Computed values

| crystal | space group | system | experimental value | theory | remark | result |
|---|---|---|---|---|---|---|
| ordered Zr₀.₅Ti₀.₅FeIrAl | P-4m2 | neutral Ir-on-Al antisite (site 1 of 2), 32-atom supercell, referenced to the pure elements | - | r2SCAN+rVV10 | doubtful | defect formation enthalpy ΔH_f 2.28 eV |
| Al₃CrO₈Zn₂ | R-3m | - | - | TASK | - | maximum spin magnetic moment on a single atom 2.890 μ_B |
| C15 NbCo2 | Fd-3m | Bi substituting for Nb, 1 in 8 | - | rSCAN | doubtful: it includes the strain energy of another functional's geometry | substitution energy 1.59 eV |
| HfZrBi | I4mm | neutral Zr-on-Bi antisite, 27-atom cell | - | GGA-PBEsol | - | density of states within about 0.4 eV of the Fermi energy 0.860 states/eV per atom |
| C₃Mo₂Ta₂ | C2/m | (0 1 0) surface, 6.2 Å thick layer | - | HSE | doubtful: it includes the strain energy of another functional's geometry | specific surface energy 3.55 J/m2 |
| O₆SnTa₂ | C2/m | (1 1 0) surface, 14.1 Å thick layer | - | OFR2 | - | electron affinity (EA) 2.77 eV |
| CdSiSbAs | I212121 | - | - | mBEEF | - | conduction-band effective mass 0.06 mₑ |
| ordered Cd₀.₅Zn₀.₅S | Pmc2₁ | (0 1 0) surface, 20.6 Å thick layer | - | DFT-LDA | doubtful: it includes the strain energy of another functional's geometry | specific surface energy 0.53 J/m2 |
| AlMg₃Pd₁₂ | P4/mmm | neutral Al-on-Mg antisite (site 2 of 2), 32-atom host supercell | - | r²SCAN | - | mean outward displacement of first-shell atoms from the defect site -0.032 Å; maximum change in position of a host atom 0.056 Å |
| CdCu₂Se₄Si | Pmn2₁ | As replacing Cu, 1 out of 8 | - | HSE | - | substitution energy 2.65 eV |
| AgO₅Se₂ | P-1 | neutral interstitial Cu, 32-atom host supercell | - | HSE06+D3(BJ) | doubtful: a label or description may not fit the structure that was computed | calculated maximum gap around the Fermi energy 1.277 eV; calculated E_gap (HOMO-LUMO) 1.277 eV; net spin magnetisation per cell 1 μ_B; maximum spin magnetic moment on a single atom 0.731 μ_B |
| Cu2Al5 | R-3m | neutral Al-on-Cu antisite, 49-atom cell | - | r²SCAN | - | mean outward displacement of first-shell atoms from the defect site 0.033 Å; maximum change in position of a host atom 0.101 Å |
| CGeSi₂ | Cm | (0 1 0) surface, 10.0 Å thick layer | - | HSE | - | calculated E_g 1.08 eV |
| RuTlOCl4 | - | neutral Cl vacancy in a sheet, 28-atom cell | - | DFT-LDA | doubtful | E_vac − E_F 6.51 eV |
| ordered MoS₀.₅Se₀.₅Te | Pm | neutral missing Te atom (site 1 of 2), 36-atom supercell, referenced to the pure elements | - | DFT-LDA | doubtful: it includes the strain energy of another functional's geometry | defect formation enthalpy ΔH_f 2.66 eV |
| SiSSe | C2/m | As substituting for S, 10% As | - | GW (G₀W₀@r2SCAN) | - | calculated maximum gap around the Fermi energy 2.258 eV; calculated E_gap (HOMO-LUMO) 2.258 eV |
| AgInSr₃ | Cmcm | (0 0 1) surface, 11.3 Å thick layer | - | r²SCAN | - | average nearest-neighbor distance ⟨d_NN⟩ 3.291 Å; distance between the top and bottom atomic planes of the slab 8.649 Å; closest atom–atom distance 3.136 Å |
| N₂TiW | P3m1 | (11-20) surface, 7.6 Å thick layer | - | r2SCAN+D3(BJ) | - | calculated E_g 0.00 eV |
| Ca2NH | R-3m | neutral Ca vacancy, 28-atom cell | - | HSE | - | calculated maximum gap around the Fermi energy 1.547 eV; calculated E_gap (HOMO-LUMO) 1.040 eV; net spin magnetisation per cell 2 μ_B; maximum spin magnetic moment on a single atom 0.589 μ_B |
| SSb₂Se₂ | R3m | - | SSb2Se2 (alloy, Pnma): band gap = 1.25 eV (nanostructure, optical absorption) | PBEsol+D3 | - | calculated E_g 0.39 eV |
| Nb₃Te₂ | I4/mmm | 2D sheet, 1 ML | - | r2SCAN+rVV10 | doubtful: it includes the strain energy of another functional's geometry | enthalpy of formation -0.34 eV per atom |
| MgSc₄Se₈Y | R3m | S replacing Se (next to 1 Mg and 3 Sc), 1 out of 16 | - | SevenNet-0 (machine-learned potential) | - | substitution energy -0.32 eV |
| HgInCl | I4/mmm | Cd substituting for In, 1 in 10 | - | HSE | doubtful: it includes the strain energy of another functional's geometry | substitution energy 0.59 eV |
| Ca2Pt4GaSi3 | P-4m2 | neutral H interstitial, 40-atom cell, from the pure elements | - | r²SCAN | - | defect formation enthalpy ΔH_f 0.36 eV |
| I₂In | Pnna | (0 0 1) surface, 5.5 Å thick layer | - | HSE | - | calculated minimum direct band gap 3.167 eV |
| AlSc₂Si₂ | P4/mbm | neutral Si-on-Sc antisite, 30-atom supercell, referenced to the pure elements | - | r²SCAN | - | defect formation enthalpy ΔH_f 4.06 eV |
| HfSi₂ | C2/c | - | - | r²SCAN | - | unit-cell parameter a 3.657 Å; b lattice parameter 14.59 Å; c-axis lattice parameter 3.641 Å |
| InAl2As3 | Pmn21 | (100) surface, 12.3 Å film | - | r2SCAN+rVV10 | - | electron affinity (EA) 4.05 eV |
| Cl₆Na₂ScTl | R3 | neutral Sc-on-Tl antisite, 40-atom host supercell | - | r²SCAN | - | net spin magnetisation per cell 2 μ_B; maximum spin magnetic moment on a single atom 0.684 μ_B |
| BaZrPd2Sb2 | P-3m1 | (10-10) surface, 11.8 Å film | - | SOGGA | doubtful: it includes the strain energy of another functional's geometry | specific surface energy 1.19 J/m2 |
| ordered ZnS₀.₂₅Se₀.₇₅ | Cm | - | - | HSE | - | calculated maximum gap around the Fermi energy 2.458 eV; calculated E_gap (HOMO-LUMO) 2.458 eV |
| Ga₃Mg₃PdPt₂ | P-62m | - | - | GGA-PBEsol | without LO-TO splitting | highest-frequency Γ mode without LO–TO splitting 251 cm^-1 |